Benchmark for C5H8ON2F4 (C2/c)

### Volume
| source | value | notes |
|---|---|---|
| experiment | 9.04 Å³/atom | 93 K, diffraction |
| rVV10 | 8.652 Å³/atom | calculated |
| PET-OMat-S+D3(BJ) (machine-learned potential) | 9.154 Å³/atom | calculated |
| r2SCAN+rVV10 | 8.448 Å³/atom | calculated |
| r2SCAN+D3(BJ) | 8.67 Å³/atom | calculated |
| LDA | 7.957 Å³/atom | calculated |
| HSE06+D3 | 9.35 Å³/atom | calculated |